Computed values

Crystal & Space group & measured & Theory & Result \\
\hline
Rb3LiU3S8 & R-3m & - & r2SCAN+rVV10 & site moments (U) 1.91 μB \\
Cs5 Fe1 O5 Rb1 Zn1 & Cm, No. 8 & - & r2SCAN+U & site moments (Fe) 3.24 μB \\
K4MnU3S12 & Im-3m & - & r2SCAN+rVV10 & site moments (Mn) 4.25 μB; site moments (U) 0.20 μB \\
NiTi3Te6 & R-3 & - & r2SCAN & site moments (Ni) -0.74 μB; site moments (Te) -0.06 μB \\
Ba2 Ca15 Sr2 & R-3m, No. 166 & - & r2SCAN & site moments (Ba) 0.07 μB; site moments (Sr) 0.07 μB \\
F6 Mo1 Rb1 Sr1 & Imma, No. 74 & - & r2SCAN+U & site moments (Mo) 1.71 μB \\
CaPuTiO6 & P-31c & - & r2SCAN & site moments (Pu) 2.04 μB; site moments (O) -0.07 μB \\
C₈H₄Cl₂CuN₂S₄ & C2/m, No. 12 & - & r2SCAN+rVV10 & site moments (Cu) 0.55 μB; site moments (N) 0.05 μB \\
Ba1 F6 Fe1 Li1 & P312, No. 149 & - & r2SCAN+U & site moments (Fe) 4.09 μB; site moments (F) 0.09 μB \\
PbMnO(BO3) & Pnma & - & r2SCAN+U & site moments (Mn) 3.33 μB \\
NiPt2 & I4/mmm & - & r2SCAN & site moments (Ni) 1.08 μB; site moments (Pt) 0.34 μB \\
Ir1 Ni2 Sr2 & Immm, No. 71 & - & r2SCAN & site moments (Ni) 0.09 μB; site moments (Ir) 0.09 μB \\
Fe4 Nb1 Rh1 & F-43m, No. 216 & - & r2SCAN & site moments (Nb) -0.72 μB; site moments (Fe) 2.64 μB; site moments (Rh) 0.78 μB \\
Co6 Fe5 Ti1 & Cmmm, No. 65 & - & r2SCAN & site moments (Ti) -0.50 μB \\
CeTe & Fm-3m & ordered moment = 0.3 μB (for Ce) & r2SCAN+rVV10 & site moments (Ce) 1.16 μB \\
NaCu2HgCl6 & C2/c & - & r2SCAN+U+rVV10 & site moments (Cu) 0.33 μB \\
Cl8 Na5 Ti1 & Cmmm, No. 65 & - & r2SCAN+U+rVV10 & site moments (Ti) 0.84 μB \\
Li1 Pa1 Se4 Zr1 & Imma, No. 74 & - & r2SCAN+rVV10 & site moments (Pa) 1.00 μB; site moments (Zr) 0.41 μB \\
Cl6 La1 Pu1 & P-6, No. 174 & - & r2SCAN+rVV10 & site moments (Pu) 4.78 μB \\
Na1 Ni2 O6 Ru1 & R3, No. 146 & - & r2SCAN+U & site moments (Ru) 1.48 μB \\
FePt7Cu4 & C2/m & - & r2SCAN & site moments (Fe) 3.51 μB \\
Ba2Sr6RhAu & Fm-3m & - & r2SCAN & site moments (Ba) 0.10 μB; site moments (Rh) 0.09 μB \\
Cd2 O6 Pa1 V1 & R3, No. 146 & - & r2SCAN & site moments (Pa) 0.05 μB; site moments (V) 1.51 μB \\
F6 Tl3 V1 & R-3m, No. 166 & - & r2SCAN+U & site moments (V) 1.54 μB \\
Hf3MnCo8 & R3m & - & r2SCAN & site moments (Mn) 3.78 μB \\
Br6 Pu2 Tl1 & P-31m, No. 162 & - & r2SCAN+U & site moments (Pu) 5.21 μB \\
Ag1 Mn2 Te4 & Fd-3m, No. 227 & - & r2SCAN+rVV10 & site moments (Ag) -0.06 μB; site moments (Mn) 3.92 μB; site moments (Te) -0.17 μB \\
Co1 Cr2 Ru1 & Pmmm, No. 47 & - & r2SCAN & site moments (Co) 1.87 μB; site moments (Ru) 0.77 μB \\
Cr4 Cu2 Mg1 S8 & R-3m, No. 166 & - & r2SCAN & site moments (Cu) -0.04 μB \\
Ba4ScNb3O12 & Im-3m & - & r2SCAN & site moments (Nb) 0.09 μB \\
Al1 Cr1 V6 & Pm-3, No. 200 & - & r2SCAN & site moments (V) -0.22 μB; site moments (Cr) 1.87 μB \\
Na2MnScSe4 & P2/m & - & r2SCAN & site moments (Mn) 4.01 μB \\